Computed values

Calculations on C49-Si₂Ti with PBE yield a unit-cell edge length a of 3.551 Å, a lattice parameter b of 13.58 Å, a c of 3.582 Å, a calculated density of 4.001 g/cm³, a mean NN distance of 2.507 Å and a smallest interatomic separation of 2.407 Å. Measurements on Si2Ti (Cmcm) find a density of 3.9 g/cm³ (C49). Measurements on Si2Ti (Cmcm) find a = 3.55, b = 13.49, c = 3.55 Å (film, X-ray diffraction, on the paper's own axes).
With PBEsol, we obtain for ordered Hf₀.₅Zr₀.₅O₂ (#12) a unit-cell edge length a of 11.28 Å, a lattice parameter b of 3.987 Å and a c of 7.975 Å.
Calculations on Cd substituting for Cu in AgCuS (#62) (12.5% Cd) with PBE yield a unit-cell edge length a of 8.683 Å, a lattice parameter b of 4.031 Å, a c of 6.671 Å, a ⟨dNN⟩ (dopant site, 3-fold coordination) of 2.593 Å and a volume change per atom of 4.515 %.
Calculations on Ag substituting for Ni (16-fold site) in AuBe5-type Ni₅Zr (#216) (20% Ag) with PBEsol yield a unit-cell edge length a of 6.742 Å, a ⟨dNN⟩ (dopant site, 16-fold coordination) of 2.826 Å and a volume change per atom of 6.306 %.